Simulation summary

PBE run on Fe-Co-Pt compound Fe₄Co₃Pt (Cmmm), [010] axis strained uniaxially by +2% finished: theoretical band gap Eg = 0.0 eV
PBEsol run on nitratine (NaNO₃) (R-3c), [11-20] axis strained uniaxially by +1% finished: theoretical band gap Eg = 3.0 eV
GLLB-SC run on rubidium sodium fluoride RbNaF₂ (R-3m) finished: theoretical band gap Eg = 11.5 eV
PBE run on rubidium copper titanium nitride RbCuTiN₂ (P-4m2), +1.6% biaxial strain parallel to (110) finished: theoretical band gap Eg = 0.7 eV
PBE run on gallium aluminum phosphide Ga₂AlP₃ (P3m1), [1-100] axis strained uniaxially by -1.2% finished: theoretical band gap Eg = 1.6 eV
PBEsol run on La2TaNbO8 (P2), +1% uniaxial strain along [001], other dimensions held finished: theoretical band gap Eg = 3.5 eV
PBEsol run on lead zirconium oxide PbZrO₃ (Pm-3m), using the PbTiO₃ cell parameters finished: theoretical band gap Eg = 2.4 eV
PBE run on Sn₂Ge₅Si₅ (P3m1), [11-20] axis strained uniaxially by +1% finished: theoretical band gap Eg = 0.0 eV
GW (G₀W₀@PBE) run on magnesium tin oxide MgSnO₃ (Pm-3m) finished: theoretical band gap Eg = 2.0 eV; vs observed: MgSnO3 (phase not stated): optical gap 3.38 eV (film, direct allowed, spray-deposited from 1:1 Mg:Sn solution, annealed at 500 C, Tauc plot)
revPBE run on NbP (P63/mmc) finished: theoretical band gap Eg = 0.0 eV; vs observed: NbP (I41md): band gap 0 eV (a metal, no gap)
rVV10 run on Co₂AsBr (P3m1), 4 GPa finished: theoretical band gap Eg = 0.0 eV
r2SCAN run on InAl3O6 (Cm), +2.4% biaxial strain in the (010) plane finished: theoretical band gap Eg = 3.7 eV
HSE06@PBE run on cadmium tin oxide CdSn₃O₄ (P4mm) finished: theoretical band gap Eg = 0.9 eV
PBE+D3(BJ) run on Sn2SSe3 (P3m1) finished: theoretical band gap Eg = 0.5 eV
HSE06@PBE run on sodium tantalum niobium oxide Na₂TaNbO₆ (Pmm2), 3 GPa finished: theoretical band gap Eg = 3.9 eV
GLLB-SC run on indium gallium oxide InGaO₃ (R-3), -2.4% biaxial strain parallel to (0001) finished: theoretical band gap Eg = 3.9 eV; vs observed: unstrained InGaO3 (β-Ga2O3 type, C2/m): band gap 3.3 eV (approximate)
HSE06 run on LaSbO₃ (P2₁/m) finished: theoretical band gap Eg = 3.0 eV
GW (G₀W₀@PBEsol) run on h-BN, [1-100] axis strained uniaxially by +1.6% finished: theoretical band gap Eg = 5.0 eV; vs observed: unstrained BN (hexagonal, P63/mmc): band gap 6.0 eV
HSE06@PBE run on sodium lithium niobium oxide NaLiNb₂O₆ (R3), 12 GPa finished: theoretical band gap Eg = 5.3 eV
PBEsol run on wurtzite AlN (P6₃mc) finished: theoretical band gap Eg = 4.1 eV; vs observed: band gap 5.9 eV (hexagonal, 293 K)
HSE06 run on Sn₂Ge₃Si₃ (Pm), +2.4% biaxial strain parallel to (001), zero out-of-plane strain (remark: doubtful: the step to a band edge, which was taken from another method's bands, may not hold here) finished: theoretical band gap Eg = 0.0 eV
PBE0@PBE run on GaAl2N3 (P3m1), -3% biaxial strain in the (0001) plane finished: theoretical band gap Eg = 4.8 eV; vs observed: GaAl2N3 (alloy, P63mc): band gap 4.87 eV (film, optical transmittance and reflectance)
PBE run on magnesium zinc tin oxide MgZnSn₂O₆ (R3), +2% biaxial strain parallel to (0001) finished: theoretical band gap Eg = 1.6 eV
PBE run on AlB₅N₆ (P3m1) finished: theoretical band gap Eg = 3.3 eV